DFT results

the Hf-Fe-Ni compound Hf2FeNi6 in C2/m was studied in PBEsol, where its net spin moment equals 0.30 μ_B/atom. Within HSE06, the (100) surface of K2MnI5 in I4mm (8.3 Å film) is found to have a net spin moment of 0.50 μ_B/atom. Within mBEEF, the (10-11) surface of Mo6Cr7 in R-3m (4.1 Å film) (remark: doubtful) is found to have a net spin moment of 0.88 μ_B/atom. Within HSE12s, a freestanding sheet of vanadium selenide (VSe5) in Cmcm (2-layer stack) is found to have a net spin moment of 0.17 μ_B/atom. Within HSE06, the (110) surface plane of Rb2IrO2F4 in C2/m (10.3-Å-thick slab) is found to have a net spin moment of 0.11 μ_B/atom. Experimentally, Fe0.5Ni0.5 (alloy, Fm-3m) has a saturation moment per atom of 1.65 μB (magnetisation). Within LDA, L10 FeNi is found to have a net spin moment of 1.59 μ_B/atom. Within r²SCAN+rVV10, the (110) surface plane of Ti-Mn-Co compound Ti5Mn4Co in P4/mmm (4.2-Å-thick slab) (remark: doubtful) is found to have a net spin moment of 0.58 μ_B/atom. Within PBEsol, the (001) surface of alpha-Sr2CrO4 in I4/mmm (18.8 Å film) is found to have a net spin moment of 0.28 μ_B/atom. Within r2SCAN, the (11-20) surface plane of Co-Pt-Ni compound Co3PtNi2 in P3m1 (7.7-Å-thick slab) is found to have a net spin moment of 1.27 μ_B/atom. Within SOGGA, manganese iron germanide (Mn2FeGe3) in Cmmm is found to have a net spin moment of 0.90 μ_B/atom. Within HSE06, palladium ruthenium fluoride (PdRuF6) in R-3 is found to have a net spin moment of 0.50 μ_B/atom. Within HISS, the (110) surface plane of Co-Ni-Cu compound Co2NiCu2 in I4mm (6.9-Å-thick slab) (remark: doubtful: the cells may be in different spin or electronic states, so their differences needn't come from the stated change) is found to have a net spin moment of 0.94 μ_B/atom. Within WC, the (110) surface of Cs2MnCl6 in Fm-3m (10.7 Å film) is found to have a net spin moment of 0.33 μ_B/atom. Within PBEsol, the (11-20) surface of NaSmSe2 in R-3m (8.4 Å film) is found to have a net spin moment of 1.25 μ_B/atom. A freestanding sheet of manganese iridium chloride (MnIrCl6) in C2 (1L) was studied in LDA, where its net spin moment equals 0.50 μ_B/atom. Within HSE06, the (110) surface of MnFe2Ni2 in P4/mmm (5.2 Å film) is found to have a net spin moment of 2.44 μ_B/atom.